First-principles data

Q: What does PET-MAD-S 1.6 (machine-learned potential) give for YSc5N6 (space group C2/m)?
A: The lowest optical phonon at the zone centre (negative if imaginary) is 172.0 cm⁻¹.

Task: estimate the PBEsol result for the (010) surface of AgInSn (space group Amm2) (3.5 Å film).
Answer: surface energy 0.60 J/m²

Task: estimate the PET-OMat-S (machine-learned potential) result for a neutral native S interstitial in PtS2Se2Sn (space group P-3m1) (24-atom supercell, referenced to the pure elements) (remark: doubtful: it includes the strain energy of another functional's geometry).
Answer: formation energy 2.27 eV

Task: estimate the PBE result for a (1 0 0) slab of K4NaCl5 (potassium sodium chloride) (space group C2/m) (12.8 Å thin film).
Answer: ionization potential 4.82 eV

Q: What does PBEsol give for a neutral In vacancy (site 5 of 5) in In5Al3P8 (space group R3m) (48-atom cell)?
A: The net spin moment of the cell is 1.038 μB and the largest spin moment on one atom is 0.302 μB.

Task: estimate the PET-OMat-S (machine-learned potential) result for a neutral Te-on-S antisite in Ge3SSeTe (space group Cm) (under -1.5% of biaxial strain in the (11-20) plane, 24-atom cell, from the pure elements).
Answer: formation energy 0.40 eV

Task: estimate the HSE06 result for Hg2MgSeTe2 (1 0 0) (space group I-4m2) (6.9 Å thin film).
Answer: ionization potential 5.69 eV

Q: What does PBEsol give for the neutral N vacancy (site 3 of 3) in AlGa3N3P (space group P3m1) (32-atom supercell, referenced to the pure elements)?
A: The formation energy is 2.89 eV.

Q: What does LDA give for a two-dimensional structure of SSeSn (space group P63mc) (4-layer) (remark: doubtful)?
A: The electron affinity is 6.02 eV.

Experimentally, GaTe0.5Se0.5 (alloy, monoclinic, C2/m) has a band gap of 1.8 eV (nanostructure, photoluminescence).
Task: estimate the PBE+D3(BJ) result for Ga2SeTe (space group P3m1).
Answer: calculated widest gap near the Fermi level 0.307 eV and calculated gap between filled and empty levels 0.307 eV

Q: What does PBE give for Cl on the O site (next to 2 Ge and 1 Si) in GeO4Si (space group Cmmm) (1-in-16 replacement)?
A: The lattice constant a is 6.520 Å, the lattice constant b is 6.302 Å, the lattice constant c is 2.842 Å, the mean distance from the doped site to its 3 nearest neighbours is 2.222 Å and the change in volume per atom is 9.770 %.

Task: estimate the PET-OMAD-S (machine-learned potential) result for the (11-20) surface of InPbTe2 (space group R-3m) (4.5 Å film).
Answer: surface energy 0.26 J/m²

Q: What does LDA give for Zr on the Ti site in Be-Ti-V compound Be4TiV (space group F-43m) (x_Zr = 25%)?
A: The density of states within about 0.4 eV of the Fermi level is 0.860 states/eV per atom, the spin polarisation near the Fermi level is -15.23 %, the net spin moment of the cell is 4.854 μB and the largest spin moment on one atom is 0.764 μB.

Q: What does LDA give for C (1 1 1) (space group Fd-3m) (8.2 Å layer with hydrogen surface passivation)?
A: The electron affinity is 1.06 eV.

Task: estimate the r2SCAN result for the (001) surface of In (space group I4/mmm) (11.3 Å film).
Answer: density of states within about 0.2 eV of the Fermi level 0.493 states/eV per atom

Experimentally, La2O2S (P-3m1) has a formation enthalpy of -1724 kJ/mol (powder, average of compiled experimental values).
Q: What does WC give for hexagonal La2O2S (space group P-3m1) (remark: doubtful: it includes the strain energy of another functional's geometry)?
A: The formation energy is -3.31 eV per atom.

Task: estimate the PBE result for the Mg-Al compound MgAl5 (space group P2/m).
Answer: lattice constant a 5.065 Å, lattice constant b 2.932 Å, lattice constant c 7.040 Å, density 2.529 g/cm³, mean distance to the nearest neighbour 2.852 Å and mean distance from Mg to its 12 nearest neighbours 2.932 Å

Q: What does PBE give for the (11-20) surface of AgAlS2 (space group P3m1) (15.7 Å film)?
A: The ionization potential is 5.86 eV.

As measured, HfO2 (phase not stated) has an electron affinity of 2.5 eV.
Q: What does HSE03 give for rutile HfO2 (0 0 1) (space group P42/mnm) (4.8 Å thin film)?
A: The electron affinity is 2.01 eV.

Task: estimate the PBEsol result for the Ta-W-Mo compound TaW6Mo (space group R-3m).
Answer: density of states within about 0.4 eV of the Fermi level 0.399 states/eV per atom

Q: What does PBE give for In4Ga2P3As3 (space group Cm)?
A: The lattice constant a is 21.81 Å, the lattice constant b is 4.190 Å, the lattice constant c is 7.255 Å, the density is 4.866 g/cm³, the mean distance to the nearest neighbour is 2.510 Å and the β of the conventional cell is 109.4 °.

Task: estimate the LDA result for a (111)-oriented film of Co (~8 Å thick, outermost Co replaced by Pd).
Answer: work function 5.47 eV

Q: What does PBE give for a (1 0 0) slab of Ti-Al compound TiAl4 (space group C2/m) (3.6 Å thin film)?
A: The mean distance to the nearest neighbour is 2.783 Å, the distance between the film's outermost nuclei is 2.501 Å and the shortest distance between two atoms is 2.773 Å.

Q: What does PBEsol give for the neutral Ca vacancy in CaCuP (calcium copper phosphide) (space group P63/mmc) (24-site supercell)?
A: The mean outward shift of the defect site's first shell of neighbours is -0.022 Å and the largest shift of a host atom is 0.074 Å.